Simulation summary

We ran PET-MAD-S 1.6 (machine-learned potential) on Sb2SeTe2 [P2_1/m] and found that its average volume per atom is 32.5 Å³ per atom. Experiment gives Sb2SeTe2 (R-3m) a volume of 30.32 Å³/atom (302 K, diffraction).